DFT results

Q: What does HSE06@PBE give for α-quartz SiO2 [P3221] (+1% biaxial strain in the (0001) plane)?
A: The calculated smallest direct gap is 7.926 eV.
As measured, unstrained SiO2 (P42/mnm) has an optical gap of 8.75 eV (single crystal, 290 K, optical absorption threshold).

Q: What does PBE+D3 give for monoclinic sodium tetrahydroxoborate (NaH4BO4) [P21/c, no. 14]?
A: The calculated smallest direct gap is 5.137 eV.